Simulation summary

Task: estimate the HSE06@PBE result for the (11-20) surface of GaAl2Sb3 (P3m1) (8.8 Å film).
Answer: electron affinity 3.78 eV

Task: estimate the DFT-PBEsol result for the (100) face of orthorhombic Al2GaP3 (Imm2, No. 44) (7.7-Å-thick slab).
Answer: electron affinity 4.40 eV

Task: estimate the DFT (LDA) result for a sheet of 3R-MoS2 (R3m) (1 layer).
Answer: electron affinity 4.38 eV
When MoS2 (P63/mmc) is measured, the electron affinity is 4 eV.

Task: estimate the PBE+D3 result for the (100) face of orthorhombic GeSiSn (Imm2, No. 44) (8.3 Å layer with hydrogen surface passivation).
Answer: electron affinity 3.59 eV

Task: estimate the DFT-PBE result for the (11-20) face of rhombohedral AsGaInN (R3m, No. 160) (3.7-Å-thick slab).
Answer: electron affinity 3.95 eV

Q: What does hybrid DFT (HSE06) give for the (11-20) face of rhombohedral CIn2Te (R3m, No. 160) (8.0-Å-thick slab)?
A: The electron affinity is 4.11 eV.

Task: estimate the RPBE result for the (10-10) surface of MgLiP (P-62m) (11.3 Å film).
Answer: electron affinity 2.96 eV

Task: estimate the HSE06@PBE result for an atomically thin sheet of alpha-GeSe (Pnma, No. 62) (layer count 1).
Answer: electron affinity 3.14 eV
In the lab, GeSe (Pnma) shows an electron affinity of 4.27 eV (ionisation energy less the band gap).

Task: estimate the r2SCAN+rVV10 result for an atomically thin sheet of rhombohedral BiGeSbTe4 (R3m, No. 160) (layer count 1) (remark: doubtful).
Answer: electron affinity 4.74 eV

Task: estimate the PBEsol+D3 result for an atomically thin sheet of α-Cl2Mg (R-3m, No. 166) (layer count 1).
Answer: electron affinity 2.22 eV

Task: estimate the TPSS result for the (010) face of orthorhombic Al2As5Ga2In (Imm2, No. 44) (8.1-Å-thick slab).
Answer: electron affinity 4.05 eV

Task: estimate the HSE06@PBE result for the (11-20) face of rhombohedral GeMgN2 (R3m, No. 160) (4.8-Å-thick slab).
Answer: electron affinity 4.20 eV